Crystal & Symmetry & System & lab value & Theory & Remark & Result \\
\hline
cubic tin monophosphide & - & - & - & GGA-PBEsol & - & logarithmically averaged phonon energy ħω_log 20.6 meV; intrinsic London penetration depth 27 nm; coherence length ξ of the defect-free superconductor 1473 nm; λ$_{ep}$⟨(ħω)²⟩ 242 meV² \\
BaBiO2Cl & Cmcm & temperature: 300, mass of: Ba, mass: 87.6 & - & Boltzmann equation in r²SCAN, with Ba's mass set to 87.6 & - & Tr(κ$_{ph}$)/3 at T = 300 K from the phonon Boltzmann equation at the r2SCAN level, with one atomic species assigned a different mass 3.43 W/m·K; lattice thermal conductivity along the most conductive direction at 300 K (BTE, r2SCAN, atomic mass of one element changed) 5.93 W/m·K; lattice thermal conductivity along the least conductive direction at 300 K (BTE, r2SCAN, one element's atomic mass modified) 1.22 W/m·K; ratio of κ$_{ph}$ along the most conductive direction to that along the least conductive at 300 K with one element assigned a different mass (Boltzmann transport, r²SCAN meta-GGA) 4.88; isotopically pure average lattice thermal conductivity at 300 K (r2SCAN, BTE, one element's mass changed) 3.44 W/m·K; average phonon linewidth-to-frequency ratio at 300 K from the r2SCAN Boltzmann transport equation with the mass of one element modified 2.5 % \\
SbI$_3$Br$_2$Cl$_6$ & P-1, triclinic & - & - & r²SCAN+rVV10 & - & crystallographic density D$_x$ 3.70 g/cm³; E$_{hull}$ (compound itself excluded from the hull) -3 meV/atom; cohesive energy 2.03 eV atom⁻¹ \\
K$_2$PdAs$_2$ & Cmcm, orthorhombic & - & - & r2SCAN meta-GGA & - & optical permittivity ε$_{opt}$ 7.53 \\
KSbBr4 & P2/c & - & - & r²SCAN+rVV10 with independent particles and HSE06's gap, at long wavelengths & - & static birefringence Δn (IPA) 0.099; long-wavelength refractive index (IPA) 2.10 \\
Hf2Rh & Fd-3m & - & - & r2SCAN meta-GGA & - & net spin moment 0.00 μB per atom \\
YCu$_2$ & Imma, orthorhombic & - & volume 18.07 Å³/atom (diffraction) & r2SCAN meta-GGA & - & atomic volume 17.6 Å^3/atom \\
niobium oxide dibromide (NbOBr$_2$) & C2/m, monoclinic & - & - & r²SCAN+D4 & - & calculated electronic band gap 0.90 eV \\
RuOs3AlSi3 & R3 & - & - & r2SCAN meta-GGA & - & attenuation length at a wavelength of 30.4 nm from time-dependent DFT 23.8 nm; attenuation length at a wavelength of 58.4 nm from time-dependent DFT 7.3 nm; reflectivity at 30.4 nm (TDDFT) 1.03 %; reflectivity at 58.4 nm (TDDFT) 36.0 % \\
GaSiSe$_3$ & R-3, rhombohedral & - & - & HSE06+D3 & - & calculated minimum vertical gap between the valence and conduction bands 2.13 eV; crystallographic density D$_x$ 5.14 g/cm³; E$_{hull}$ (compound itself excluded from the hull) 36 meV/atom \\
Ac$_2$GeF$_2$ & P-3m1, trigonal & - & - & r2SCAN meta-GGA & - & enthalpy of formation -2.77 eV atom⁻¹ \\
NaYHgS$_3$ & P2$_1$/m, monoclinic & - & - & r²SCAN+rVV10 & without LO-TO splitting & top zone-centre optical mode 389 cm^-1 \\
BaCrSe$_2$ & Pmmn, orthorhombic & - & - & r2SCAN meta-GGA & the magnetic order is undecided & maximum on-site magnetic moment 3.49 μB; magnetization 0.42 T; abs(P(E$_F$)) 100 %; energy change from FM to the most stable non-FM ordering 1 meV per magnetic atom \\
SnS2O6F2 & P21/c & - & - & r²SCAN+rVV10 & - & calculated electronic band gap 4.77 eV \\
KHf2N3 & I4/mmm & - & - & GGA-PBE & - & atomic volume 15.6 Å^3/atom \\
phenakite-type beryllium phosphorus nitride & - & - & - & optB86b-vdW & - & net spin moment 0.00 μB per atom \\